Ga4Mn (Im-3m) was studied in HISS, where its theoretical VBM–CBM gap equals 0.0 eV. As measured, it has a band gap of 0 eV (a metal, no gap). PdPtCuTa (I-4m2) was studied in HISS, where its theoretical VBM–CBM gap equals 0.0 eV. stannite SnZnCu2S4 was studied in r²SCAN (remark: without LO-TO splitting), where its highest-frequency Γ mode without LO–TO splitting equals 349 cm^-1. When SnZnCu2S4 (I-4) is measured, the highest zone-centre phonon is 352 cm⁻¹ (single crystal, polarised Raman scattering). Cu2RuSc2 (I4/mmm) was studied in r²SCAN, where its theoretical density equals 6.805 g/cm³, its average nearest-neighbor distance equals 2.675 Å, its cell parameter a equals 3.230 Å, its c equals 14.88 Å and its average distance from the Cu site to its 14 nearest neighbors equals 2.875 Å. BiRbSTe (R3m) was studied in LDA, where its mean atomic volume equals 32 Å³/atom. GaTa (Cmcm) was studied in r²SCAN, where its theoretical density equals 12.87 g/cm³, its average nearest-neighbor distance equals 2.518 Å, its cell parameter a equals 3.497 Å, its lattice parameter b equals 9.898 Å, its c equals 3.738 Å and its average distance from the Ga site to its 2 nearest neighbors equals 2.419 Å. Bi2Sc3Se (Immm) was studied in HSEsol, where its elastic Debye temperature θD equals 283.8 K. Within PBEsol+DMFT, Rh2FeTa (P4/mmm) is found to have a max. long-lived d moment (PM state) of 1.406 Bohr magnetons, a highest instantaneous on-site magnetic moment of the d electrons of 2.162 Bohr magnetons and a mass enhancement factor of 2.698. InSbSTe2 (C2/m) was studied in HSE06+D3(BJ), where its formation energy from the elements equals -0.4 eV atom⁻¹. NbSnS3Se (P3m1) was studied in LAK, where its near-Fermi-level density of states (DOS, window half-width ≈ 0.2 eV) equals 0.400 states/eV per atom. Within PBEsol, Mg3BeSe4 (I-42m) is found to have a mean atomic volume of 24 Å³/atom. Within PET-MAD-S 1.6+D3(BJ) (machine-learned potential), Li3Fr2Br5 (C2/m) is found to have an isotropic shear modulus μ (Hill approximation) of 8.32 GPa, a Young's modulus (Voigt–Reuss–Hill average) of 21.48 GPa, a frequency of the highest optical mode at Γ in the computed cell of 343.4 cm^-1, a Poisson's ratio (Hill) of 0.290, a longitudinal acoustic velocity (polycrystalline average) of 2.478 km/s and a vt (polycrystal) of 1.348 km/s.